Al2InGaSe6 (space group P-6m2) / MACE-MPA-0+D3(BJ) (machine-learned potential) (remark: without LO-TO splitting) / highest zone-center phonon 319 cm⁻¹
ZrSnCl6 (space group P-31m) / optB88-vdW (remark: without LO-TO splitting) / highest zone-center phonon 327 cm⁻¹
ordered MoS0.5Se1.5, 2D sheet, isotropic in-plane strain of +1.5% / GFN1-xTB (tight binding) (remark: without LO-TO splitting) / highest zone-center phonon 349 cm⁻¹
ordered Hf0.5Zr0.5O2 (space group P-4m2) / MACE-MPA-0+D3(BJ) (machine-learned potential) (remark: without LO-TO splitting) / highest zone-center phonon 642 cm⁻¹
low cristobalite (SiO2), +1% uniaxial strain parallel to [001] / Tersoff (force field) (remark: without LO-TO splitting) / highest zone-center phonon 1232 cm⁻¹; vs observed: unstrained SiO2 (P41212): highest zone-centre phonon 1196 cm⁻¹ (powder, infrared spectroscopy)
Ca2ZrTiO6 (space group P4/mmm) / rigid-ion Morse (force field) (remark: without LO-TO splitting) / highest zone-center phonon 1045 cm⁻¹
TaSnTe4, 2D sheet / DFT-PBE (remark: without LO-TO splitting) / highest zone-center phonon 173 cm⁻¹
rutile SnO2, ε_biax = +2% in the (110) plane / DFT (LDA) (remark: without LO-TO splitting) / highest zone-center phonon 721 cm⁻¹; vs observed: unstrained SnO2 (rutile (cassiterite), P42/mnm): highest zone-centre phonon 773 cm⁻¹ (Raman)
ScFeO3 (space group R-3) / SevenNet-0 (machine-learned potential) (remark: without LO-TO splitting) / highest zone-center phonon 599 cm⁻¹
Ba2ZnTeO6 (space group Fm-3m), ε_biax = -1% in the (001) plane / PET-OMAD-S (machine-learned potential) (remark: without LO-TO splitting) / highest zone-center phonon 673 cm⁻¹
SrAl2HfO6 (space group Imm2) / MACE-MPA-0 (machine-learned potential) (remark: without LO-TO splitting) / highest zone-center phonon 763 cm⁻¹
CaCl2-type CaBr2 (space group Pnnm), +1.2% biaxial strain in the (100) plane / DFT-PBEsol (remark: without LO-TO splitting) / highest zone-center phonon 204 cm⁻¹
zinc-blende GeC (space group F-43m), +3.6% uniaxial strain along [111] / PET-OMAD-S (machine-learned potential) (remark: without LO-TO splitting) / highest zone-center phonon 649 cm⁻¹
EuZrC4 (space group C2/m) / SevenNet-0 (machine-learned potential) (remark: doubtful: it relaxed to a cell whose proportions differ from the given one's by over 8%; without LO-TO splitting) / highest zone-center phonon 1637 cm⁻¹
rock-salt InN (space group Fm-3m) / TPSS (remark: without LO-TO splitting) / highest zone-center phonon 289 cm⁻¹; vs observed: InN (F-43m): highest zone-centre phonon 457 cm⁻¹ (film, Raman scattering)
ordered Ge0.25Si0.75 (space group P2_1/m) / GFN1-xTB (tight binding) (remark: without LO-TO splitting) / highest zone-center phonon 444 cm⁻¹; vs observed: Ge0.25Si0.75 (diamond-type random alloy, Fd-3m): highest zone-centre phonon 502 cm⁻¹ (film, 300 K, Raman scattering)
ilmenite ZnSnO3, ε_biax = +1% in the (0001) plane / DFT-PBEsol (remark: without LO-TO splitting) / highest zone-center phonon 594 cm⁻¹
GaAlN2 (space group P3m1) / DFT-PBEsol (remark: without LO-TO splitting) / highest zone-center phonon 767 cm⁻¹
CSi3O8 (space group C2) / MACE-MPA-0+D3(BJ) (machine-learned potential) (remark: without LO-TO splitting) / highest zone-center phonon 1154 cm⁻¹
In2GaAs2Sb (space group P-3m1) / MACE-MPA-0 (machine-learned potential) (remark: without LO-TO splitting) / highest zone-center phonon 124 cm⁻¹
VZr2NbSi4 (space group Pmmm) / DFT-PBE (remark: without LO-TO splitting) / highest zone-center phonon 371 cm⁻¹
layered hexagonal AlN (space group P63/mmc) / DFT-PBE (remark: without LO-TO splitting) / highest zone-center phonon 677 cm⁻¹; vs observed: AlN (F-43m): highest zone-centre phonon 646 cm⁻¹ (film, infrared spectroscopic ellipsometry)
ordered In0.5Ga0.5S (space group P-6m2), +3% uniaxial strain parallel to [0001] / PBE+D3(BJ) (remark: without LO-TO splitting) / highest zone-center phonon 333 cm⁻¹
wurtzite MgTe, ε_biax = -0.5% in the (0001) plane / DFT-PBE (remark: without LO-TO splitting) / highest zone-center phonon 256 cm⁻¹
Li2SO4 (space group Fddd) / DFT-PBEsol (remark: without LO-TO splitting) / highest zone-center phonon 1119 cm⁻¹; vs observed: Li2SO4 (P21/c): highest zone-centre phonon 1194 cm⁻¹ (Raman)
L12 PdAu3, uniaxial [001] strain of +3%, laterally clamped / PET-OMat-S (machine-learned potential) (remark: without LO-TO splitting) / highest zone-center phonon 146 cm⁻¹
LiScN2F2 (space group P2_1/c) / PET-MAD-S 1.6 (machine-learned potential) (remark: without LO-TO splitting) / highest zone-center phonon 1584 cm⁻¹
BP (space group F-43m), with the lattice vectors of BAs / DFT-PBEsol (remark: without LO-TO splitting) / highest zone-center phonon 684 cm⁻¹; vs observed: unstrained BP (zinc blende, F-43m): highest zone-centre phonon 794 cm⁻¹ (300 K, Raman scattering)
HfN (space group F-43m) / SevenNet-0 (machine-learned potential) (remark: without LO-TO splitting) / highest zone-center phonon 309 cm⁻¹
Ba3BPO3 (space group P6_3/mmc), ε_biax = +2% in the (0001) plane, all other strains zero / DFT-r2SCAN (remark: without LO-TO splitting) / highest zone-center phonon 1174 cm⁻¹
Sc2RuAlO6 (space group P4/mmm) / SevenNet-l3i5 (machine-learned potential) (remark: without LO-TO splitting) / highest zone-center phonon 956 cm⁻¹
ordered SbTe0.5Se0.5 (space group P3m1) / SevenNet-0+D3(BJ) (machine-learned potential) (remark: without LO-TO splitting) / highest zone-center phonon 177 cm⁻¹